{"compound": "AgIn5", "space_group": "I4/mcm", "system": "at 3 GPa", "method": "SevenNet-l3i5 (machine-learned potential)", "cell volume per atom [Å3/atom]": 24.4}
{"compound": "La6WO12", "space_group": "R-3", "method": "DFT-HSE06", "cell volume per atom [Å3/atom]": 15.9}
{"compound": "Cu3AsSe4", "space_group": "Pm", "method": "PET-OMat-S (machine-learned potential)", "cell volume per atom [Å3/atom]": 22.3}
{"compound": "ordered Rh5Sn0.5Ge2.5", "space_group": "Pm", "method": "DFT-PBEsol", "cell volume per atom [Å3/atom]": 14.2}
{"compound": "Rb2VI5Br", "space_group": "I4mm", "method": "DFT-HSE06", "cell volume per atom [Å3/atom]": 41.2}
{"compound": "TlGaSeTe", "space_group": "P-6m2", "method": "MACE-MPA-0+D3(BJ) (machine-learned potential)", "cell volume per atom [Å3/atom]": 28.7}
{"compound": "Ni2In-type SrF2", "space_group": "P63/mmc", "system": "at 12 GPa", "expt.": "SrF2 (Fm-3m) at ambient pressure: volume 15.54 Å³/atom (diffraction)", "method": "r2SCAN-L", "cell volume per atom [Å3/atom]": 12.4}
{"compound": "CsRbCa2Bi2", "space_group": "P4mm", "method": "DFT-PBEsol", "cell volume per atom [Å3/atom]": 42.8}